linear response in PBEsol run on PaSn4 [I4/m] finished: dimensionless e-ph coupling constant = 0.35
r²SCAN run on α-P3N5 [C2/c, monoclinic] finished: average volume per atom = 12 Å^3/atom; vs experimental value: P3N5 (Imm2): volume = 9.25 Å³/atom (diffraction)
r²SCAN run on orthorhombic barium ruthenium oxide (BaRu3O6) [Cmcm, orthorhombic] finished: crystal density = 6.18 g/cm3, energy above the convex hull of competing phases = 96 meV/atom, cohesive energy of the solid = 5.26 eV/atom
r²SCAN run on tetragonal intermetallic BaLa2Mn3Sn3 [P4/nmm, tetragonal] (remark: the magnetic order is undecided) finished: site magnetic moment (max.) = 4.20 μB, magnetisation μ0M = 0.00 T, abs((N_↑ − N_↓)/(N_↑ + N_↓)) at EF = 0.00 %, FM stabilisation energy against the most favourable competing order = -104 meV per magnetic atom
r2SCAN+rVV10 run on rhombohedral yttrium bismuth selenide (YBiSe2) [R-3m, rhombohedral] finished: plasma energy along the b direction = 4.40 eV, plasma energy along the c direction = 0.52 eV, max. eigenvalue of the ωp tensor = 4.40 eV
HSE06 run on cubic RhAsS [P2_13, cubic] finished: calculated band gap Eg = 2.0 eV; vs experimental value: RhAsS (phase not stated): band gap = 1.2 eV
r²SCAN run on Ge3SiO4Se4 [P-4] finished: net spin moment = 0.0 μB/atom
DD-RSH-CAM with spin-orbit coupling run on Tl2AgAl3Si3O12 [P3] finished: calculated band gap Eg = 5.8 eV
r²SCAN run on tetragonal lanthanum nickel nitride (LaNiN) [P4_2/mmc, tetragonal] finished: average volume per atom = 16 Å^3/atom
HSE06 run on wurtzite AlP finished: calculated band gap Eg = 2.7 eV; vs experimental value: AlP (F-43m): band gap = 2.45 eV (300 K, indirect absorption edge)
r2SCAN+rVV10 run on sphalerite (ZnS), no spin finished: crystal density = 4.18 g/cm3, cohesive energy of the solid = 3.35 eV/atom; vs experimental value: ZnS (zinc blende, F-43m): cohesive energy = 609 kJ/mol; ZnS (α, cubic, F-43m): density = 4.09 g/cm³ (293 K)
r2SCAN+rVV10 run on rhombohedral InGeTe(0001) surface [R-3m, rhombohedral] finished: ionization energy = 5.3 eV
r²SCAN run on hexagonal intermetallic YZrPd6 [P6_3/mmc, hexagonal] finished: crystal density = 10.25 g/cm3, energy above the convex hull of competing phases = 26 meV/atom, cohesive energy of the solid = 5.16 eV/atom, D(EF) = 0.17 per eV per atom
HSE06 run on rhombohedral NOF3 [R3m, rhombohedral] finished: calculated band gap Eg = 7.8 eV
r2SCAN+rVV10 run on cubic cobalt tin fluoride (CoSn3F3) [Pm-3m, cubic] finished: average volume per atom = 17 Å^3/atom
r²SCAN run on monoclinic NaSr2Y2AsS4 [C2/m, monoclinic] finished: formation energy per atom = -2.1 eV/atom